LN-type ZnSnO₃, +0.75% axial strain in the [0001] direction by r²SCAN → lattice parameter along the a axis 5.260 angstrom, c-axis length 14.13 angstrom, calculated density 6.832 g/cm^3, mean nearest-neighbour distance 2.003 angstrom, shortest Sn–neighbor distance in the first coordination shell 2.045 angstrom, d_max from Sn to its first coordination shell 2.102 angstrom [observed: unstrained ZnSnO3 (R3c): a = 5.262, c = 14.003 Å (powder)]
wurtzite-stannite Cu₂CdSiS₄, P = 5 GPa by r²SCAN → lattice parameter along the a axis 7.482 angstrom, unit-cell edge length b 6.298 angstrom, c-axis length 6.145 angstrom, calculated density 4.540 g/cm^3, mean nearest-neighbour distance 2.197 angstrom, shortest Cd–neighbor distance in the first coordination shell 2.495 angstrom [observed: Cu2CdSiS4 (Pmn21): a = 7.6, b = 6.48, c = 6.25 Å (diffraction, on the paper's own axes); Cu2CdSiS4 (low-temperature, orthorhombic, Pmn21) at ambient pressure: density 4.2621 g/cm³ (X-ray density)]
2H-GaP by r²SCAN → lattice parameter along the a axis 3.841 angstrom, c-axis length 6.335 angstrom, calculated density 4.131 g/cm^3, mean nearest-neighbour distance 2.357 angstrom, mean Ga–neighbor distance (4 nearest neighbors) 2.360 angstrom [observed: GaP (F-43m): density 4.13 g/cm³ (theoretical density); GaP (P63mc): a = 3.839, c = 6.34 Å (nanostructure, powder X-ray diffraction)]
LiC₂HO₂ (space group P-1), -1.5% axial strain in the [100] direction by r²SCAN → lattice parameter along the a axis 3.271 angstrom, unit-cell edge length b 4.937 angstrom, c-axis length 7.486 angstrom, calculated density 1.837 g/cm^3, mean nearest-neighbour distance 1.315 angstrom, shortest Li–neighbor distance in the first coordination shell 1.933 angstrom [observed: LiC2HO2 (P-1): a = 3.339, b = 4.93, c = 7.474 Å (120 K, X-ray diffraction, on the paper's own axes)]
HfZrS4 (space group P2/m), -0.8% biaxial strain in the (001) plane by r2SCAN+D3(BJ) → lattice parameter along the a axis 5.804 angstrom, unit-cell edge length b 3.616 angstrom, c-axis length 6.325 angstrom, calculated density 4.978 g/cm^3, mean nearest-neighbour distance 2.537 angstrom, shortest S–neighbor distance in the first coordination shell 2.532 angstrom
RbKAgP (space group P21/m) by HSE06 → lattice parameter along the a axis 6.316 angstrom, unit-cell edge length b 6.091 angstrom, c-axis length 6.514 angstrom, calculated density 3.610 g/cm^3, mean nearest-neighbour distance 2.932 angstrom, conventional unit cell angle β 104.8 deg
MgCdSSe (space group Pmm2) by r²SCAN → lattice parameter along the a axis 4.173 angstrom, unit-cell edge length b 4.193 angstrom, c-axis length 5.868 angstrom, calculated density 4.007 g/cm^3, mean nearest-neighbour distance 2.512 angstrom, shortest Mg–neighbor distance in the first coordination shell 2.464 angstrom
MnGaSi (space group I4/mmm), +1% biaxial strain in the (001) plane by r²SCAN → lattice parameter along the a axis 2.970 angstrom, c-axis length 18.21 angstrom, calculated density 6.316 g/cm^3, mean nearest-neighbour distance 2.410 angstrom, shortest Si–neighbor distance in the first coordination shell 2.353 angstrom, d_max from Si to its first coordination shell 2.970 angstrom
K2PbSSe (space group P21/m) by r²SCAN → lattice parameter along the a axis 9.072 angstrom, unit-cell edge length b 4.357 angstrom, c-axis length 9.488 angstrom, calculated density 3.605 g/cm^3, mean nearest-neighbour distance 2.854 angstrom, conventional unit cell angle β 103.2 deg
AlB2-type MnB₂ (space group P6/mmm) by r²SCAN → lattice parameter along the a axis 3.005 angstrom, c-axis length 3.020 angstrom, calculated density 5.381 g/cm^3, mean nearest-neighbour distance 1.923 angstrom, shortest B–neighbor distance in the first coordination shell 1.735 angstrom, d_max from B to its first coordination shell 1.735 angstrom [observed: a = 3.009, c = 3.039 Å, density 5.3 g/cm³ (hexagonal, 298 K)]
Ag3BiSe4 (space group C2/m) by PBEsol → lattice parameter along the a axis 10.95 angstrom, unit-cell edge length b 7.879 angstrom, c-axis length 4.119 angstrom, calculated density 7.933 g/cm^3, mean nearest-neighbour distance 2.659 angstrom, conventional unit cell angle β 90.49 deg
MgVN₂ (space group R-3m) by r²SCAN → lattice parameter along the a axis 2.903 angstrom, c-axis length 14.96 angstrom, calculated density 4.711 g/cm^3, mean nearest-neighbour distance 2.062 angstrom
In₃NAs₂ (space group P3m1), +1.5% axial strain in the [0001] direction by PBEsol → lattice parameter along the a axis 4.009 angstrom, c-axis length 10.23 angstrom, calculated density 5.929 g/cm^3, mean nearest-neighbour distance 2.402 angstrom, shortest As–neighbor distance in the first coordination shell 2.565 angstrom, d_max from As to its first coordination shell 2.670 angstrom
Ag2HgGeTe4 (space group I-4) by r²SCAN → lattice parameter along the a axis 6.422 angstrom, c-axis length 12.54 angstrom, calculated density 6.416 g/cm^3, mean nearest-neighbour distance 2.694 angstrom, shortest Ge–neighbor distance in the first coordination shell 2.626 angstrom, d_max from Ge to its first coordination shell 2.626 angstrom
Ru₃Co₂Al₅ (space group P4/mmm) by r²SCAN → lattice parameter along the a axis 2.929 angstrom, c-axis length 14.62 angstrom, calculated density 7.361 g/cm^3, mean nearest-neighbour distance 2.526 angstrom
ordered CdS₀.₅Se₀.₅ (space group Pmn2₁) by r²SCAN → lattice parameter along the a axis 4.246 angstrom, unit-cell edge length b 8.503 angstrom, c-axis length 5.994 angstrom, calculated density 5.155 g/cm^3, mean nearest-neighbour distance 2.572 angstrom
LiYTe₂ (space group P3m1) by r²SCAN → lattice parameter along the a axis 4.401 angstrom, c-axis length 7.512 angstrom, calculated density 4.627 g/cm^3, mean nearest-neighbour distance 2.833 angstrom
PtNi (space group R-3m) by r²SCAN → lattice parameter along the a axis 2.700 angstrom, c-axis length 12.71 angstrom, calculated density 15.75 g/cm^3, mean nearest-neighbour distance 2.631 angstrom, shortest Ni–neighbor distance in the first coordination shell 2.631 angstrom, d_max from Ni to its first coordination shell 2.700 angstrom
Na₂HOCl (space group P2₁/m) by r²SCAN → lattice parameter along the a axis 5.830 angstrom, unit-cell edge length b 3.634 angstrom, c-axis length 7.267 angstrom, calculated density 2.171 g/cm^3, mean nearest-neighbour distance 1.855 angstrom, conventional unit cell angle β 102.1 deg
YCo (space group P2₁/m) by r²SCAN → lattice parameter along the a axis 4.132 angstrom, unit-cell edge length b 3.866 angstrom, c-axis length 5.441 angstrom, calculated density 6.105 g/cm^3, mean nearest-neighbour distance 2.527 angstrom, mean Y–neighbor distance (7 nearest neighbors) 2.958 angstrom
BaMgPH (space group P6₃mc), -2% isotropic strain within the (0001) plane by r²SCAN → lattice parameter along the a axis 4.320 angstrom, c-axis length 11.15 angstrom, calculated density 3.567 g/cm^3, mean nearest-neighbour distance 2.256 angstrom, shortest H–neighbor distance in the first coordination shell 1.895 angstrom, d_max from H to its first coordination shell 1.895 angstrom
TaMn (space group Pm-3m) by r²SCAN → lattice parameter along the a axis 3.045 angstrom, calculated density 13.88 g/cm^3, mean nearest-neighbour distance 2.637 angstrom
FeO₄ (space group I-42m), P = 6 GPa by HSE06+D3 → lattice parameter along the a axis 3.928 angstrom, c-axis length 7.455 angstrom, calculated density 3.461 g/cm^3
MoVTe₄ (space group P-6m2) by r2SCAN+rVV10 → lattice parameter along the a axis 3.572 angstrom, c-axis length 14.06 angstrom, calculated density 7.026 g/cm^3, mean nearest-neighbour distance 2.713 angstrom